Calculated properties

rock-salt ZrO (Fm-3m), (111) surface
functional: r²SCAN+rVV10
work function φ: 4.12 eV

Pt₃Au/Ir(111) surface at 10000 Pa and 400 °C
functional: VASP (RPBE)
energy change of the most favourable swap with the second atomic layer: 0.79 eV
energy barrier for O + H: 1.04 eV
OH + H activation energy (Ea): 0.57 eV
log10 t_clean (t_clean in seconds): -3.64

gallium oxide hydroxide (GaO(OH)) (R3m, #160)
functional: r²SCAN
computed band-gap energy: 4.48 eV
experiment: GaO(OH) (Pnma): band gap = 5.27 eV (film)

gallium oxide chloride (GaOCl) (Pmmn, #59)
functional: r²SCAN+rVV10
magnetic moment per atom: 0.00 Bohr magnetons per atom

Mo5SiSb2 (I4/mcm), (321) surface
functional: r²SCAN
specific surface energy: 1.06 J/m^2

RhV (Cmmm, #65)
functional: r²SCAN
mass per unit volume: 9.51 g/cm³
E_hull (compound itself excluded from the hull): -43 meV atom⁻¹
atomisation energy per atom: 5.50 eV atom⁻¹
density of states at the Fermi energy: 0.46 per eV per atom

CaPd₆Y (P4/mmm, #123)
functional: r²SCAN
enthalpy of formation: -0.70 eV atom⁻¹

RbNaAl2GeSi (P4/nmm), (001) surface
functional: r²SCAN
specific surface energy: 0.04 J/m^2

AcAlNi(101̄0) slab (P6̄2m, #189), no spin
functional: r²SCAN
specific surface energy: 1.04 J/m^2

LiBa2LuSi2 (P-4m2)
functional: r²SCAN+rVV10
magnetic moment per atom: 0.00 Bohr magnetons per atom

CeRe₄Zr(0001) slab (P3̄m1, #164)
functional: PBE
specific surface energy: 1.96 J/m^2

Mg3AlP3 (P21/c)
functional: r²SCAN
mass per unit volume: 2.12 g/cm³
E_hull (compound itself excluded from the hull): 38 meV atom⁻¹
atomisation energy per atom: 3.46 eV atom⁻¹

TlCuThSe3 (Cmcm), (010) surface
functional: r²SCAN+rVV10
VBM depth below vacuum (semi-local functional): 4.59 eV
E_vac − E_CBM (semilocal DFT): 2.73 eV

Ba₇Bi₃O₂ (I4/mmm, #139)
functional: PBE
magnetic moment per atom: 0.00 Bohr magnetons per atom

TlPb2Cl7 (C2/m), (110) surface
functional: r²SCAN+rVV10
remark: perhaps lowered by a distortion
specific surface energy: 0.22 J/m^2

CuIO₂Ra₂ (R3̄m, #166)
functional: r²SCAN+rVV10
mass per unit volume: 6.31 g/cm³
E_hull (compound itself excluded from the hull): -6 meV atom⁻¹
atomisation energy per atom: 4.49 eV atom⁻¹